According to r2SCAN, CuAlGeS4 in #82 (remark: without LO-TO splitting) has a highest zone-center phonon of 436 cm-1. At the r2SCAN+U level, CoSnTeO6 in #163 (remark: without LO-TO splitting) shows a highest zone-center phonon of 698 cm-1. At the r2SCAN level, KPuP2S7 in P21/c (remark: without LO-TO splitting) shows a highest zone-center phonon of 621 cm-1. According to r2SCAN, Li4P4O8N4H4·4H2O in #2 (remark: without LO-TO splitting) has a highest zone-center phonon of 3545 cm-1. At the r2SCAN level, La4Cu4O4SeS3 in #99 (remark: without LO-TO splitting) shows a highest zone-center phonon of 542 cm-1. At the r2SCAN level, kiddcreekite Cu6SnWS8 (remark: without LO-TO splitting) shows a highest zone-center phonon of 439 cm-1. According to r2SCAN+rVV10, SbTeI in C2/m (remark: without LO-TO splitting) has a highest zone-center phonon of 178 cm-1. According to r2SCAN+U, Ga2AlVO6 in C2/c (remark: without LO-TO splitting) has a highest zone-center phonon of 777 cm-1. At the r2SCAN level, the calcium magnesium tungsten oxide CaMg2WO6 in #146 (remark: without LO-TO splitting) shows a highest zone-center phonon of 797 cm-1. At the r2SCAN+U level, the yttrium chromium fluoride YCrF6 in #225 (remark: has imaginary modes; without LO-TO splitting) shows a highest zone-center phonon of 650 cm-1. At the r2SCAN level, bismuth tungsten oxide in #41 (remark: has imaginary modes; without LO-TO splitting) shows a highest zone-center phonon of 989 cm-1. As measured, Bi2WO6 (orthorhombic Aurivillius, Pca21) has a highest zone-centre phonon of 816 cm⁻¹ (powder, 300 K, Raman). According to r2SCAN+U, the scandium indium vanadium oxide ScIn2VO6 in #146 (remark: without LO-TO splitting) has a highest zone-center phonon of 646 cm-1. At the r2SCAN level, the barium scandium oxide Ba5Sc6O14 in #36 (remark: without LO-TO splitting) shows a highest zone-center phonon of 727 cm-1. According to r2SCAN, the yttrium silver fluoride YAg6F12 in #148 (remark: has imaginary modes; without LO-TO splitting) has a highest zone-center phonon of 492 cm-1. At the r2SCAN+rVV10 level, Y2Te5O13 in P-1 (remark: without LO-TO splitting) shows a highest zone-center phonon of 821 cm-1. According to r2SCAN, TlSe-type KInS2 (remark: without LO-TO splitting) has a highest zone-center phonon of 341 cm-1.